Computed values

Compound, Symmetry, System, Method, Remark, Result, measured
Pd7Ta, No. 225, -, DFT (r2SCAN), -, E_form -0.26 eV atom⁻¹, -
Cu2TlCsCl4, No. 23, -, DD-RSH-CAM, -, computed band gap Eg 5.96 eV, -
RhCaSr2S6, No. 14, -, hybrid DFT (HSE06), -, computed band gap Eg 0.00 eV, -
CuNiBa2As2, No. 187, -, DFT-PBEsol, -, volume per atom 23.6 A^3/atom, -
Ni3Co3Mo2, No. 187, -, DFT-PBEsol, -, volume per atom 11.2 A^3/atom, -
FeBa2F6, No. 139, -, DFT (r2SCAN), -, volume per atom 15.2 A^3/atom, -
B13O2, No. 166, -, DFT (r2SCAN), "doubtful: the average over energy may be far from the value at the Fermi level itself, and can even change the other way", density of states N(E) averaged over approximately EF ± 0.4 eV 0.173 states/eV per atom, -
NiPdCo4, No. 8, -, DFT-PBEsol, -, density of states N(E) averaged over approximately EF ± 0.2 eV 1.051 states/eV per atom; spin polarization ratio near the Fermi energy -71.79 %; maximum local spin moment 1.777 μB, -
rocksalt tantalum carbide, No. 225, -, r²SCAN+rVV10, -, density of states N(E) averaged over approximately EF ± 0.2 eV 0.294 states/eV per atom; Fermi velocity averaged over the Fermi surface 10.21 10⁵ m/s, -
AlAg4Ca5, No. 123, -, M06-SX, doubtful, density of states N(E) averaged over approximately EF ± 0.2 eV 0.484 states/eV per atom, -
indium antimonide, -, under biaxial strain of +0.8% in the (110) plane, TPSS, -, volume per atom 36.3 A^3/atom, unstrained InSb (F-43m): volume = 33.98 Å³/atom (diffraction)
rocksalt gallium nitride, -, under biaxial strain of +0.75% in the (110) plane, r²SCAN+rVV10, -, strain energy 1.875 meV/atom; direction-averaged in-plane stress σip (positive for tension) 4.253 GPa, -